FeSbTe [P21/c], +0.75% uniaxial strain along [100]; DFT-PBEsol (remark: doubtful); effective mass of electrons: 1.71 m_0
Al<sub>2</sub>GeS [#122], at 4 GPa; DFT-HSE06; V/N: 20.8 Å³ per atom
ordered In<sub>0.75</sub>Ga<sub>0.25</sub>As [#166]; DFT-r2SCAN; formation energy: -0.12 eV per atom
La<sub>4</sub>BiS<sub>7</sub> [#115], at 4 GPa; DFT-PBEsol; V/N: 22.0 Å³ per atom
Cr<sub>3</sub>Hf<sub>2</sub>Ta<sub>3</sub>C<sub>8</sub> [#10]; DFT-HSE06; calculated energy band gap: 0.00 eV
Co2Pt [Cmcm], spins up-up-down-down; mBEEF; largest atomic spin magnetic moment: 1.908 μ_B; energy referenced to the solution from a parallel initial spin alignment: 106.5 meV per Co atom
TiRuCoCu [#47]; MACE-MPA-0 (machine-learned potential) (remark: doubtful: it relaxed to a cell whose proportions differ from the given one's by over 8%); formation energy: -0.21 eV per atom
CaSe<sub>2</sub> [#33]; DFT-r2SCAN; formation energy: -1.45 eV per atom
cubic KTO, started as Pm-3m; DD-r2SCANH; calculated minimum direct band gap: 4.669 eV; vs expt.: smallest direct gap 4.15 eV (295 K, spectroscopic ellipsometry)
V<sub>2</sub>MnSn<sub>5</sub>Si [#5], +2.4% biaxial strain in the (001) plane; DFT-r2SCAN; unit-cell parameter a: 5.512 angstrom; unit cell dimension b: 9.334 angstrom; unit-cell parameter c: 7.044 angstrom; crystallographic density D<sub>x</sub>: 7.134 g/cm³; mean distance to the closest neighbouring atom: 2.674 angstrom; d<sub>min</sub>(Mn–first shell): 2.483 angstrom
Mg<sub>3</sub>Hg<sub>3</sub>Se<sub>5</sub>Te [#12]; BLYP; density of states within about 0.4 eV of the Fermi energy: 0.226 states/eV per atom
W<sub>4</sub>IrPt<sub>3</sub> [#42], -1.6% uniaxial strain along [010]; DFT-r2SCAN; d<sub>max</sub> from W to its first coordination shell: 2.862 angstrom; strain averaged over the two transverse directions: 0.417 %